With r²SCAN, under hydrostatic pressure, we obtain for scheelite-type BaMoO4 (space group I41/a) a K0 of 63 GPa. Experimentally, it has a bulk modulus of 56 GPa (scheelite, high-pressure synchrotron powder X-ray diffraction). Calculations on YbP (space group Fm-3m) with r²SCAN+rVV10 yield a spin moment of ytterbium of 0.54 μB. In experiments on YbP (Fm-3m), the ordered moment is 0.79 μB (for Yb). With LDA, we obtain for MnAl2O4 spinel (space group Fd-3m) an elastic modulus C33 of 295 GPa, an elastic modulus C44 of 87.2 GPa and an elastic modulus C66 of 87.2 GPa. In experiments on it, the C44 is 124.9 GPa (single crystal, Brillouin scattering). With revPBE, we obtain for defect chalcopyrite ZnGa2Se4 a theoretical band gap of 1.41 eV. In the lab, it shows a band gap of 2.2 eV (defect chalcopyrite, 298 K, approximate).